According to LDA, ZnN₆ (C2) (remark: doubtful: it includes the strain energy of another functional's geometry) has a ΔH_f of 0.11 eV per atom. Experimentally, ZnN6 (phase not stated) has a formation enthalpy of 52 kcal/mol (298.15 K).
At the HSE06 level, Co6Ga5Ge (Cmmm) (remark: doubtful: it includes the strain energy of another functional's geometry) shows a ΔH_f of -0.13 eV per atom.
At the HSE06 level, Pt₂FeW (I4/mmm) (remark: doubtful: it includes the strain energy of another functional's geometry) shows a ΔH_f of -0.26 eV per atom.
At the MACE-MPA-0 (machine-learned potential) level, Pt₃Ni₃CoFe (C2/m) shows a ΔH_f of -0.12 eV per atom.
At the r2SCAN level, Fr₃OI (P6₃/mmc) shows a ΔH_f of -1.45 eV per atom.
At the PET-MAD-S 1.6 (machine-learned potential) level, IrF₃ (R3̄c) shows a ΔH_f of -1.54 eV per atom. Experimentally, IrF3 (R-3c) has a formation enthalpy of -1013 kJ/mol for Ir2F6, or -1.312 eV/atom (0 K).
According to SevenNet-l3i5 (machine-learned potential), Pb₂AcNaSe₂S₂ (Imm2) has a ΔH_f of -1.15 eV per atom.
At the vdW-DF3-opt1 level, Zn₅PtLa₆ (Cmmm) (remark: doubtful: it includes the strain energy of another functional's geometry) shows a ΔH_f of -0.44 eV per atom.
According to r2SCAN, SnZrMg (P4/nmm) has a ΔH_f of -0.37 eV per atom.
According to r2SCAN, Ta₂VSi₂ (P4/mbm) has a ΔH_f of -0.58 eV per atom.
According to HSE06, Ga₂AgNaTe₄ (I4̄) has a ΔH_f of -0.54 eV per atom.
At the PET-OMat-S (machine-learned potential) level, Ru₃Nb₂Ti (P4/mmm) shows a ΔH_f of -0.36 eV per atom.
According to LDA, SbInO₃ (R3c) (remark: doubtful: it includes the strain energy of another functional's geometry) has a ΔH_f of -1.65 eV per atom.
According to HSE06, GaCuZr (P6̄m2) (remark: doubtful: it includes the strain energy of another functional's geometry) has a ΔH_f of -0.50 eV per atom.
According to TM, Cd₄MgSeTe₄ (Cm) (remark: doubtful: it includes the strain energy of another functional's geometry) has a ΔH_f of -0.46 eV per atom.
According to PBEsol, NiCo₂Al₁₂ (C2/m) has a ΔH_f of -0.20 eV per atom.
According to r2SCAN, Ga₂In₅PSb₆ (R3m) has a ΔH_f of -0.22 eV per atom.
According to PET-MAD-S 1.6 (machine-learned potential), ZnIn₂N (Cmcm) has a ΔH_f of 0.21 eV per atom.
According to HSE06, Ni₃Co₂Si₁₀ (I4/mmm) (remark: doubtful: it includes the strain energy of another functional's geometry) has a ΔH_f of -0.40 eV per atom.
At the HSE06 level, PtZrGe (Pnma) (remark: doubtful: it includes the strain energy of another functional's geometry) shows a ΔH_f of -1.18 eV per atom.
According to optB88-vdW, Co₄BC (Fdd2) (remark: doubtful: it includes the strain energy of another functional's geometry) has a ΔH_f of 0.00 eV per atom.
At the WC level, Na2TiF6 (P-31m) (remark: doubtful: it includes the strain energy of another functional's geometry) shows a ΔH_f of -3.24 eV per atom.
At the LDA level, HfBaS₃ (Cmcm) (remark: doubtful: it includes the strain energy of another functional's geometry) shows a ΔH_f of -1.91 eV per atom.
At the LDA level, InCu₃Ag (P1̄) (remark: doubtful: it includes the strain energy of another functional's geometry) shows a ΔH_f of 0.03 eV per atom.
According to SCAN+rVV10, a nanosheet of SnHf₂SSe₅ (Cm) (1 layer) (remark: doubtful: it includes the strain energy of another functional's geometry) has a ΔH_f of -1.03 eV per atom.
According to HSE06, MnAgSe₂ (P3̄m1) (remark: doubtful: it includes the strain energy of another functional's geometry) has a ΔH_f of -0.49 eV per atom.
At the vdW-DF3-opt1 level, Sn₂ZnIn₂Mg (Ibam) (remark: doubtful: it includes the strain energy of another functional's geometry) shows a ΔH_f of -0.01 eV per atom.
At the HSE06 level, RaPo3 (P4/mbm) shows a ΔH_f of -0.88 eV per atom.
At the WC level, Nb₃TaCu₂Sb₆ (Fmm2) (remark: doubtful: it includes the strain energy of another functional's geometry) shows a ΔH_f of -0.12 eV per atom.
At the r²SCAN+D3(BJ) level, Ag₃Rb₃As₂ (R3̄m) (remark: doubtful: it includes the strain energy of another functional's geometry) shows a ΔH_f of -0.41 eV per atom.
According to SG4, Hg₃STe₂ (Cmc2₁) (remark: doubtful: it includes the strain energy of another functional's geometry) has a ΔH_f of -0.11 eV per atom.
At the LDA level, V2WRh (P4/mmm) (remark: doubtful: it includes the strain energy of another functional's geometry) shows a ΔH_f of -0.19 eV per atom.